DFT results

| compound | space group | case | theory | V/N [A^3/atom] | expt. |
|---|---|---|---|---|---|
| GeSc2S4 | F222 | - | r2SCAN | 21 | - |
| WMo2S2Se4 | Cm | (001) in-plane biaxial strain of -3.6% | r2SCAN+D3(BJ) | 19 | - |
| MgZnSe2 | P3m1 | +4.5% uniaxial strain along [0001] | PBEsol | 25 | - |
| C14H12O8S4 | P-1 | (001) in-plane biaxial strain of +2% | PET-OMat-S+D3(BJ) (machine-learned potential) | 12 | unstrained C14H12O8S4 (P-1): volume = 11.43 Å³/atom (100 K, diffraction) |
| elemental antimony (Sb) | Im-3m | - | LDA | 25 | Sb (R-3m): volume = 29.96 Å³/atom (4 K, diffraction) |
| cubic titanium disulphide | - | -1.6% [001] uniaxial strain | WC | 18 | unstrained TiS2 (C2/m): volume = 39.12 Å³/atom (diffraction) |
| Hf3B4 | Immm | pressurized to 15 GPa | PBEsol | 11 | - |
| Bi4SSeTe4 | R3m | -1% uniaxial strain along [11-20] | GFN1-xTB (tight binding) | 28 | - |
| Sc6AsP2Sb3 | C2/m | (010) in-plane biaxial strain of -1.5% | SevenNet-l3i5 (machine-learned potential) | 22 | - |
| ordered SnS1.5Se0.5 | Pm | - | PET-OMat-S+D3(BJ) (machine-learned potential) | 24 | - |
| Ni2CuS6 | C2/m | - | rVV10 | 17 | - |
| Ru4Co | Immm | - | PET-OMat-S (machine-learned potential) | 13 | - |
| NbPdSi | Pnma | (001) in-plane biaxial strain of +2% | HSE06 | 15 | - |
| GeBi2Se2Te2 | R-3m | at 2 GPa | r2SCAN+rVV10 | 27 | - |
| Pb3HgTe4 | P4/mmm | - | rMS-RPBEl | 33 | - |
| Hf2TiSiO8 | P2/m | - | PBEsol | 11 | - |
| Ga4NP2As | P3m1 | - | MACE-MPA-0 (machine-learned potential) | 19 | - |
| tungsten(VI) sulfide (WS3) | Pm-3m | -0.5% [111] uniaxial strain | PET-OMat-S (machine-learned potential) | 26 | - |
| La3Au2 | R-3c | - | HSE06 | 30 | - |
| CsY2TlS4 | P-6m2 | - | PET-MAD-S 1.6 (machine-learned potential) | 28 | - |
| Au2In2Sn | P3m1 | - | PET-OMAD-S (machine-learned potential) | 24 | - |
| SnZn5SeTe5 | Cm | - | PET-OMAD-S (machine-learned potential) | 28 | - |
| Nb2Ir3Zn | P4/mmm | - | MACE-MPA-0 (machine-learned potential) | 16 | - |
| D022 zirconium trialuminide | - | - | optB88-vdW | 18 | - |
| Ni3Sb | P63/mmc | pressurized to 5 GPa | PET-OMat-S (machine-learned potential) | 13 | Ni3Sb (Pmmn) at ambient pressure: volume = 13.02 Å³/atom (diffraction) |
| bismuth(III) fluoride (BiF3) | P63/mmc | pressurized to 2.5 GPa | HSE06 | 13 | BiF3 (Fm-3m) at ambient pressure: volume = 12.09 Å³/atom (295 K, diffraction) |
| NbW4Mo | C2/m | - | r2SCAN | 16 | - |
| Mg2CuGaSe4 | I-4 | - | PBEsol | 24 | - |
| TaNi5 | P-62m | - | EAM (force field) | 12 | - |
| MgCuO2 | Cmme | - | PBEsol | 9 | - |
| YRh2Al2 | I4/mmm | - | r2SCAN | 18 | - |
| Ca4Ti3O10 | I4/mmm | - | N12 | 12 | - |